Task: estimate the r2SCAN meta-GGA result for Ta8Ge (space group I4/mmm).
Answer: mean atomic volume 17.7 Å³ per atom

Q: What does r2SCAN+D3(BJ) give for C₁₈H₁₀S₄ (space group P1̄)?
A: The mean atomic volume is 12.0 Å³ per atom.

Task: estimate the PET-OMAD-S (machine-learned potential) result for Ni₄Ru₃Al (space group Pmmm) (-1.5% biaxial strain in the (001) plane).
Answer: mean atomic volume 11.7 Å³ per atom

Task: estimate the DFT (PBEsol) result for rutile titanium dioxide (space group P4₂/mnm).
Answer: mean atomic volume 10.4 Å³ per atom
Measurements on it find a volume of 10.39 Å³/atom (300 K, diffraction).